compound  symmetry  case  theory  remark  result  measured
Ta₂Mo₂C₃  #12  (001) surface, 5.2 Å thick  DFT-PBEsol  -  work function 4.04 eV  -
CaTaNO₂  #140  -  DFT-r2SCAN  -  computed widest gap near the Fermi level 1.541 eV; computed gap between filled and empty levels 1.541 eV  CaTaNO2 (orthorhombic perovskite, Pnma): band gap = 2.4 eV (powder, diffuse reflectance)
PtPd₂Ni₄  #160  -  EAM (force field)  -  bulk modulus 162 GPa  -
CrNi₇  #187  -  DFT-PBEsol  -  lattice constant a 4.913 Å; lattice constant c 3.996 Å  -
Hf₆Zr₂C₄N  #12  -  HISS  -  volume 15.1 Å³/atom  -
Nb₂Si  #140  -  DFT-PBEsol  -  density of states within about 0.2 eV of the Fermi level 0.694 states/eV per atom  -
TiV  #129  -  DFT-r2SCAN  -  lattice constant a 3.062 Å; lattice constant c 6.509 Å; density 5.376 g/cm³; mean distance to the nearest neighbour 2.619 Å; shortest distance between two atoms 2.496 Å  -
CrB-type YGe  #63  (110) surface, 3.9 Å thick  mBEEF  -  density of states within about 0.2 eV of the Fermi level 1.105 states/eV per atom  -
NbCrPt₆  #123  -  DFT-r2SCAN  -  density of states within about 0.4 eV of the Fermi level 0.687 states/eV per atom; spin polarisation near the Fermi level 45.35 %; largest spin moment on one atom 3.563 μB  -
CrMn₂Al  #123  (110) surface, 8.0 Å thick  PET-OMat-S (machine-learned potential)  -  surface energy 2.23 J/m2  -
Pt5Zn4Ga  P4/mmm  -  DFT-PBEsol  -  lattice constant a 2.834 Å; lattice constant c 17.52 Å; density 15.41 g/cm³; mean distance to the nearest neighbour 2.646 Å; shortest distance between two atoms 2.642 Å  -
CoPd2  Immm  (001) surface, 4.0 Å film  DFT-r2SCAN  -  density of states within about 0.2 eV of the Fermi level 0.734 states/eV per atom; spin polarisation near the Fermi level -57.42 %; largest spin moment on one atom 2.319 μB  -
HgZn2SSe2  P1  -  DFT-r2SCAN  -  shear modulus (Hill average) 24.69 GPa; Young's modulus (Hill average) 65.52 GPa; Poisson's ratio (Hill average) 0.327; longitudinal speed of sound in a polycrystal 3.961 km/s; transverse speed of sound in a polycrystal 2.009 km/s; elastic Debye temperature 233.8 K  -
BaSr₂In₃  -  film with its surfaces parallel to the (101) planes, ~8 Å thick ({310} of the parent cubic lattice), outermost In replaced by Al  DFT-r2SCAN  doubtful  work function 2.92 eV  -
ScPtAgIn  #216  (110) surface, 7.0 Å thick  DFT-HSE06  -  work function 4.16 eV  -
Sr₂CdO₃  #71  (001) surface, 10.4 Å thick  GW (G₀W₀@PBE)  -  computed band gap 2.23 eV  -
Ca₂TaPt₃Ge₄  #115  neutral vacant platinum site (8-fold site), 30-atom supercell, referenced to the pure elements  WC  doubtful: it includes the strain energy of another functional's geometry  defect formation energy 2.86 eV  -
ZrTiV₂N₄  #166  substitutional phosphorus impurity at the nitrogen site (next to 3 Ti and 3 Zr), doped with 12.5% phosphorus  HISS  -  density of states within about 0.4 eV of the Fermi level 0.327 states/eV per atom  -
Hf₂VCN₂  #156  substitutional titanium impurity at the hafnium site (next to 6 N), 1 in every 8 substituted  DFT-HSE06  doubtful: it includes the strain energy of another functional's geometry  substitution energy -0.22 eV  -
Yb2MnS4  I41/amd  -  DFT-PBEsol  4f moments left out  largest spin moment on one atom 4.218 μB  -
ZrPd₅As  #123  neutral vacant arsenic site, supercell size: 28 atoms  DFT-r2SCAN  -  mean outward shift of the defect site's first shell of neighbours -0.021 Å; largest shift of a host atom 0.026 Å  -
TaMo₁₀  #12  (100) surface, 5.6 Å thick  DFT-r2SCAN  -  surface energy 3.52 J/m2  -
ZrPd2In  Fm-3m  -  DFT-HSE06  -  density of states within about 0.2 eV of the Fermi level 0.537 states/eV per atom; mean Fermi velocity 4.895 10⁵ m/s  -
PtCu₃Al  #160  neutral vacant copper site (next to 3 Al and 9 Cu), 35-atom supercell, referenced to the pure elements  r2SCAN-L  doubtful: it includes the strain energy of another functional's geometry  defect formation energy 1.05 eV  -